First-principles data

CoNi2Cu2 (R3m, no. 160) | PET-OMat-S (machine-learned potential) | volume per atom 11 A^3/atom
AuLi4 (R-3m) | DFT-PBE | volume per atom 18 A^3/atom
Mn3PtNi2Sb3 (P3m1, no. 156), -1% equibiaxial strain in (0001) | DFT-PBEsol | volume per atom 17 A^3/atom
WMoN2 (P3m1), +1.5% biaxial strain in the (11-20) plane | SevenNet-0 (machine-learned potential) | volume per atom 12 A^3/atom
KLaTi2O6 (P4/mmm, no. 123) | DFT-PBE (remark: doubtful: the cells may differ in a second way, such as a distortion that only some of them made, so their differences needn't come from the stated change) | volume per atom 12 A^3/atom
2H-AgGaO2 | PET-MAD-S 1.6 (machine-learned potential) | volume per atom 12 A^3/atom [experiment: AgGaO2 (Pna21): volume 13.59 Å³/atom (293 K, diffraction)]
ZnCuO2 (P4/mmm, no. 123) | DFT-PBEsol | volume per atom 9 A^3/atom
cubic perovskite PbZrO3, under 8 GPa | SCAN | volume per atom 14 A^3/atom [experiment: PbZrO3 (Pbam) at ambient pressure: volume 14.25 Å³/atom (300 K, diffraction)]
hcp Pt (P63/mmc, no. 194) | EAM (force field) | volume per atom 15 A^3/atom [experiment: Pt (Fm-3m): volume 15.09 Å³/atom (diffraction)]
Rb2SnF6 (P-3m1, no. 164) | DFT-PBE | volume per atom 18 A^3/atom
In3Ga3AlAs7 (R3m, no. 160) | PET-MAD-S 1.6+D3(BJ) (machine-learned potential) | volume per atom 25 A^3/atom
HfZr2CN2 (C2/c, no. 15) | PET-OMAD-S (machine-learned potential) | volume per atom 12 A^3/atom
ScTaPt2Ga2 (Pmc21) | MACE-MPA-0 (machine-learned potential) | volume per atom 17 A^3/atom
mu-Ta7Co6 | DFT-PBE | volume per atom 14 A^3/atom
Al5GaN6 (P31m, no. 157), ε_[0001] = -1.5%, uniaxial | DFT (LDA) | volume per atom 10 A^3/atom
NiCuSn (P3m1, no. 156) | DFT-PBEsol | volume per atom 16 A^3/atom
PdS2 (P-3m1, no. 164), under 3 GPa | optB88-vdW | volume per atom 17 A^3/atom [experiment: PdS2 (Pbca) at ambient pressure: volume 18.99 Å³/atom (diffraction)]
ZrNbSiGe (Pmm2, no. 25) | PET-MAD-S 1.6 (machine-learned potential) | volume per atom 18 A^3/atom
corundum-type Mg4Ta2O9 | TPSS | volume per atom 11 A^3/atom [experiment: volume 10.82 Å³/atom (diffraction)]
HfZr2TiN4 (Pmm2, no. 25), ε_[100] = +2%, uniaxial | DFT (r2SCAN) | volume per atom 11 A^3/atom
Ni6BSn2 (P-62m, no. 189) | MACE-MPA-0 (machine-learned potential) | volume per atom 13 A^3/atom
CuCoTiO4 (Imma), -1% biaxial strain in the (001) plane | DFT-PBEsol | volume per atom 10 A^3/atom
Mn2CoNiGe2 (P-6m2), -1.5% biaxial strain in the (0001) plane | DFT (LDA) | volume per atom 11 A^3/atom
CsRbCd2F6 (Fm-3m), -1% uniaxial strain along [111] | PW91 | volume per atom 18 A^3/atom